Simulation summary

## ZnSe (space group Fm-3m)
revTPSS results
computed E_gap: 0.00 eV
observed: ZnSe (sphalerite, F-43m): band gap 2.58 eV (at Γ)

## Pb3HfTi2O9 (space group P4mm)
HSE06 hybrid DFT results
computed E_gap: 3.03 eV

## cubic BrTl (space group Pm3̄m)
GW (G₀W₀@PBE) results
computed E_gap: 3.10 eV
observed: band gap 2.68 eV (cubic, 298 K)

## ordered InSe₀.₅S₀.₅ (space group Pmn2₁)
DFT (PBEsol) results
computed E_gap: 0.52 eV

## NaSnP (space group P63mc)
HSE06@PBE results
computed E_gap: 1.16 eV
observed: band gap 0.95 eV (powder, diffuse reflectance)

## AlInO₃ (space group R3c), biaxial ε_∥ = +1.5%, (112̄0) plane
PBE+D3 results
computed E_gap: 2.27 eV

## AgCaZn₂ (space group Fm3̄m)
DFT (PBEsol) results
computed E_gap: 0.00 eV

## As₂MgNa₂Zn (space group P4̄m2), biaxial ε_∥ = -2%, (001) plane
HSE06@PBE results
computed E_gap: 1.35 eV

## VO (space group Cmcm)
HSE06 hybrid DFT results
computed E_gap: 0.00 eV

## AlGaO₃ (space group R3̄)
DFT (PBE) results
computed E_gap: 4.09 eV
observed: AlGaO3 (alloy, R-3c): band gap 6.45 eV (film, XPS energy-loss onset)

## ZrSiN2O (space group Cm), on the lattice of GeSiN2O
DFT (PBE) results
computed E_gap: 2.90 eV

## HfS₄V, 2D sheet
DFT-LDA results
computed E_gap: 0.00 eV

## ordered WSe₁.₂₅Te₀.₇₅ (space group P3m1), ε_[11̄00] = -1.5%, uniaxial
PBE+D3(BJ) results
computed E_gap: 0.27 eV

## F₂Mg (space group P4₂/mnm), in the MnF₂ lattice
DFT (PBEsol) results
computed E_gap: 5.80 eV

## MgZnGe2O6 (space group R3), -1.6% uniaxial strain along [11-20]
HSE06@PBE results
computed E_gap: 4.89 eV

## BeP₂SSc₂ (space group P6̄m2), at a pressure of 1.5 GPa
PBE0 results
computed E_gap: 1.78 eV